compound  space group  case  measured  functional  remark  result
TaSbO5  No. 1  P1 order with 67% unlike pairs  -  DFT (PBE)  doubtful  hole mass (harmonic mean over directions) 2.208 m_e
alpha-molybdenum trichloride  -  -2.4% biaxial strain in the (001) plane  -  rVV10  -  magnetic moment 0.00 μB/atom
Br2Cl3F3  No. 8  -  -  PBE+D3(BJ)  -  theoretical band gap 1.70 eV
hexagonal Ag2O  P-3m1  +1.5% biaxial strain in the (0001) plane  unstrained Ag2O (Pn-3m): volume = 17.98 Å³/atom (diffraction)  r2SCAN meta-GGA  -  volume 14.4 Å³/atom
SnCd2Te3  No. 139  -  -  DFT (PBEsol)  -  density of states within about 0.2 eV of the Fermi level 0.279 states/eV per atom
B2NP  No. 160  -  -  DFT (PBE)  -  theoretical smallest direct gap 1.371 eV
ZrIr6Ge3Si3  No. 187  -  -  r2SCAN meta-GGA  -  formation energy -0.36 eV/atom
Mg4SeTe3  No. 115  -  -  MACE-MPA-0 (machine-learned potential)  -  volume 32.3 Å³/atom
MgMn6Sn6  No. 191  -  -  DFT-LDA  doubtful: it includes the strain energy of another functional's geometry  formation energy 0.09 eV/atom
Ba3Ti2SnO9  No. 65  -2% biaxial strain in the (001) plane  -  DFT (PBE)  -  lattice constant a 5.654 Å; lattice constant b 16.96 Å; lattice constant c 4.158 Å; density 6.415 g/cm³; mean distance to the nearest neighbour 2.152 Å; shortest distance from O to its first shell of neighbours 1.948 Å
InAl3Sb4  No. 38  -1% uniaxial strain along [001]  -  HSE06@PBE  -  theoretical band gap 1.37 eV
HfZr3O8  P-4m2  +1.5% biaxial strain in the (001) plane  -  DFT (PBEsol)  doubtful  hole mass (harmonic mean over directions) 1.415 m_e
WMoSe4  No. 164  -  Mo0.5W0.5Se2 (monolayer, P63/mmc): optical gap = 1.65 eV (monolayer, 12 K, photoluminescence)  optB86b-vdW  -  theoretical band gap 0.74 eV
GeCrTe3  -  2D sheet  -  HSE03  -  largest spin moment on one atom 3.367 μB
B2 nickel monoaluminide  No. 221  -1.5% biaxial strain in the (001) plane  unstrained NiAl (Pm-3m): density = 5.86 g/cm³  DFT (PBEsol)  -  density 6.106 g/cm³; mean distance to the nearest neighbour 2.474 Å; shortest distance from Al to its first shell of neighbours 2.474 Å; longest distance from Al to its first shell of neighbours 2.474 Å; strain normal to the (001) plane 2.366 %
titanium orthosilicate  No. 3  -1.2% uniaxial strain along [010]  -  r2SCAN meta-GGA  -  volume 16.1 Å³/atom